First-principles data

PtDySi3 (I4mm, no. 107) by DFT-HSE06 → magnetic moment per atom 1.00 μB/atom
Zn4HfCd (P6/mmm, no. 191) by PET-OMAD-S (machine-learned potential) → B0 89 GPa
W4Zn3CaO16 (P2, no. 3) by DFT-PBEsol → arithmetic mean of the Voigt and Reuss shear moduli 42.72 GPa, Young's modulus E in the Hill approximation 116.2 GPa, νH 0.360, polycrystalline longitudinal elastic wave velocity vl 5.123 km s⁻¹, transverse wave speed cT in a polycrystalline solid 2.394 km s⁻¹
TaS2 (R-3m, no. 166), under uniaxial strain of -1.6% in the [1-100] direction by HSE06+D3(BJ) → lowest optical phonon frequency at Γ (imaginary shown as negative) 239.8 cm-1
RuSr4N4 (C2/c, no. 15) by SevenNet-0 (machine-learned potential) → volume per atom 18.9 Å³/atom
VNbB2 (Pmc21, no. 26) by HISS → electronic density of states near the Fermi level (within about 0.2 eV) 0.141 states/eV per atom
MoB3 (R-3m, no. 166) by r²SCAN+SOC → calculated bandgap 0.00 eV
Lu2H2ClI3 (P3m1, no. 156) by rVV10 → volume per atom 24.0 Å³/atom
Ni2Mn3 (Immm, no. 71) by DFT-HSE06 (remark: doubtful; without LO-TO splitting) → highest optical phonon frequency at Γ 240 cm-1
GaNiSb (R-3m, no. 166) by DFT-r2SCAN → phonon-limited in-plane resistivity ρab at 300 K 15.83 μΩ cm, phonon-limited resistivity along the c axis at 300 K 15.95 μΩ cm, EPC constant λ 0.452, electron MFP at 300 K 8.270 nm
ScAs3Te6 (R3m, no. 160) by DFT (LDA) → formation energy from the elements -0.33 eV atom⁻¹
AlSb (F-43m) by RPA@r²SCAN → formation energy from the elements -0.33 eV atom⁻¹ [experiment: formation enthalpy -0.26 eV/atom]
MoTa5 (Cmmm, no. 65) by r²SCAN+SOC → electronic density of states near the Fermi level (within about 0.4 eV) 1.131 states/eV per atom
PdPt3Y4 (P4/mmm, no. 123) by DFT-r2SCAN → formation energy from the elements -1.21 eV atom⁻¹
ordered CdS0.2Te0.8 (R3m, no. 160), under uniaxial strain of -0.8% in the [1-100] direction by DFT-PBEsol → lowest optical phonon frequency at Γ (imaginary shown as negative) 20.62 cm-1
B20 NiSi (P213) by HSEsol → calculated bandgap 0.00 eV [experiment: NiSi (Pnma): band gap 0 eV (a metal, no gap)]
CuSrO2 (Cmcm, no. 63), P = 2.5 GPa by DFT-PBEsol → electronic density of states near the Fermi level (within about 0.2 eV) 0.168 states/eV per atom
RhIrCuW (F222, no. 22) by MACE-MPA-0 (machine-learned potential) → volume per atom 14.0 Å³/atom
ZrKF5 (Immm, no. 71), -1.5% (001) biaxial strain, out-of-plane dimension fixed by r²SCAN+SOC → calculated bandgap 6.79 eV
Heusler SnPd2Y by PBEsol+SOC → calculated bandgap 0.00 eV [experiment: band gap 0 eV (a metal, no gap)]
rock-salt CaO (Fm-3m, no. 225), +1.5% shear, axes [110] and [001] by LMBJ → calculated bandgap 5.43 eV [experiment: unstrained CaO (Fm-3m): band gap 7.0 eV]
InPtPdTi (F-43m, no. 216) by HISS+SOC → calculated bandgap 0.00 eV
Pd3ScMg2 (P4/mmm, no. 123) by RPA@r²SCAN → formation energy from the elements -0.81 eV atom⁻¹
double perovskite WZnBa2O6, +1.2% (110) biaxial strain by BLYP → volume per atom 14.7 Å³/atom [experiment: unstrained WZnBa2O6 (Fm-3m): volume 13.37 Å³/atom (diffraction)]
LaBaCl5 (C2/c, no. 15) by DFT-PBEsol → calculated smallest direct gap 3.959 eV
CsZnInBr2Cl4 (C2) by DFT-PBEsol (remark: without LO-TO splitting) → highest optical phonon frequency at Γ 266 cm-1
Ga2Al5P4As3 (R3m) by DFT-HSE06 → me* 0.34 mₑ
Na4OI2 (I4/mmm) by DFT-PBEsol → calculated smallest direct gap 2.292 eV
Cs2NbOF5 (I4mm) by DFT-PBEsol → formation energy from the elements -3.03 eV atom⁻¹
AlAgRu4Mo2 (R-3m, no. 166), uniaxially strained by -3.6% along [0001], zero transverse strain by LAK → electronic density of states near the Fermi level (within about 0.2 eV) 0.263 states/eV per atom
AlMo3CN (P-3m1, no. 164) by r²SCAN+SOC → volume per atom 12.1 Å³/atom
SnZnCuBa (R3m, no. 160), cell parameters taken from BaCuZnAl by DFT-HSE06 → electronic density of states near the Fermi level (within about 0.2 eV) 0.525 states/eV per atom, mean magnitude of the group velocity on the Fermi surface 4.796 10⁵ m/s